First-principles data

At the PBE level, a (010) film of IrPt (about 8 Å thick) shows an electronic density of states near the Fermi level (within about 0.2 eV) of 1.361 states/eV per atom.
According to PBEsol, Pb replacing Sb (4-fold site) in Ni2AuAlSb2 (nickel gold aluminum antimonide) [R3m] (1 out of 8) has a ΔE_sub of 0.8 eV.
At the optB88-vdW level, Ta replacing Lu in fluorite-type LuH2 [Fm-3m] (1 out of 8) (remark: doubtful: it includes the strain energy of another functional's geometry) shows a ΔE_sub of 2.0 eV.
According to HSE06@PBE, a (010)-oriented GeSiO4 surface [Cmmm] (12.3 Å slab) has a calculated E_g of 4.1 eV.
According to PBE, a neutral Sn-on-Cd antisite in Pt2CdSn [P-6m2] (32-atom cell, from the pure elements) has a formation energy E_f of -0.9 eV.
According to r2SCAN, a neutral vacancy on the Y sublattice (site 2 of 3) in monoclinic Y2O3 (periodic cell with 30 atoms) has a total magnetic moment per cell of 3 μB and a largest local magnetic moment (spin contribution) of 0.732 μB.
According to LDA, a (001)-oriented SeS surface [P4/mmm] (13.7 Å slab) has an electronic density of states near the Fermi level (within about 0.2 eV) of 0.420 states/eV per atom.
According to HSEsol, a (11-20)-oriented AlGaSbAs surface [R3m] (4.2 Å slab) has an IP of 5.7 eV.
According to PBE0@PBE, a (100)-oriented SrSbBr surface [Fdd2] (4.9 Å slab) (remark: doubtful: the cells may differ in a second way, such as a distortion that only some of them made, so their differences needn't come from the stated change) has an IP of 4.7 eV.
According to PBE, Al substituting for Si in MoSiC2 [P63mc] (1 in 8) has a unit cell dimension a of 3.136 Å, a unit cell dimension c of 11.12 Å, a mean distance between the dopant and its 4 nearest neighbours of 2.011 Å and a per-atom volume change ΔV/V_0 of 0.889 %.
According to rSCAN, a neutral vacancy on the B sublattice in Ga2BAs3 [P3m1] (24-atom supercell, elemental reference states) (remark: doubtful: it includes the strain energy of another functional's geometry) has a formation energy E_f of 0.7 eV.
According to r2SCAN, NaCl-type InP (remark: doubtful) has an electronic density of states near the Fermi level (within about 0.4 eV) of 0.440 states/eV per atom.
At the PET-OMat-S+D3(BJ) (machine-learned potential) level, MoSeTe [P63mc] shows a bulk modulus of 57 GPa.
In the lab, TiO2 (P42/mnm) shows a volume of 10.38 Å³/atom (diffraction). According to PBEsol+U, TiO2 (titanium oxide) [P3121] has a mean atomic volume of 20 Å³ per atom.
At the PBEsol level, the (010) surface of CuAl2 [Cmmm] (17.4 Å film) shows a surface energy of 1.3 J m-2.
At the LAK level, As replacing S (next to 4 Cd and 2 Sn) in Cd3SnS4 (cadmium tin sulfide) [Cmmm] (25% As substitution) (remark: doubtful: the average over energy may be far from the value at the Fermi level itself, and can even change the other way) shows an electronic density of states near the Fermi level (within about 0.4 eV) of 0.150 states/eV per atom.
At the LDA level, a two-dimensional (2D) nanosheet of 3R-MoSe2 [R3m] (layer count 3) (remark: doubtful) shows a conduction band minimum below the vacuum level of 4.4 eV.
According to LDA, MoTiS2Se2 [P3m1] has an electronic density of states near the Fermi level (within about 0.4 eV) of 0.281 states/eV per atom.
At the PET-OMat-S (machine-learned potential) level, NiRuGeSi [P21] shows a mean atomic volume of 13 Å³ per atom.
At the PBE level, Pt2Si3 (platinum silicide) [P63/mmc] shows an electronic density of states near the Fermi level (within about 0.4 eV) of 0.266 states/eV per atom.
At the PBEsol level, a (010)-oriented SiGe2N4 surface [P21/m] (7.6 Å slab) shows a conduction band minimum below the vacuum level of 5.0 eV.
At the GFN1-xTB (tight binding) level, Ga3Al3AsP5 [Cm] shows a mean atomic volume of 22 Å³ per atom.
According to PBEsol, a (110)-oriented cubic LaH2 surface (4.0 Å slab) has a surface energy of 0.9 J m-2.
According to optB88-vdW, a (001)-oriented C49-TiSi2 surface (7.1 Å slab) has an electronic density of states near the Fermi level (within about 0.2 eV) of 0.446 states/eV per atom.
At the LDA level, WNbS2Te2 [P3m1] (remark: doubtful) shows an electronic density of states near the Fermi level (within about 0.4 eV) of 0.465 states/eV per atom.
At the PET-OMat-S (machine-learned potential) level, Bi replacing Ge in Ge3Hf3N8 [P-6] (1 out of 6) shows a ΔE_sub of 2.9 eV.
At the PET-OMat-S+D3(BJ) (machine-learned potential) level, a neutral In vacancy in InGa3Se4 [P3m1] (under -1% of biaxial strain in the (0001) plane, 32-atom cell, from the pure elements) shows a formation energy E_f of 2.8 eV.
According to PBE, a (010)-oriented Bi2Na2S3Te surface [Cm] (10.4 Å slab) has a conduction band minimum below the vacuum level of 3.8 eV.
At the LDA level, a neutral Ga-on-Te antisite defect (site 2 of 2) in Ga2TeSe [P3m1] (32-atom supercell, elemental reference states) (remark: doubtful: it includes the strain energy of another functional's geometry) shows a formation energy E_f of 2.2 eV.
At the PBE level, the (11-20) face of Ru-Co-Al compound RuCoAl4 [R-3m] (4.0 Å slab) shows a surface energy of 1.5 J m-2.
According to HSE06@PBE, a (010)-oriented Zn2BeS2Te surface [Imm2] (5.9 Å slab) has a calculated E_g of 1.7 eV.
According to LDA, a (001) film of PdAu (about 12 Å thick ({111} on the underlying cubic axes), with Pt for the outermost Pd) has a work function of 6.0 eV.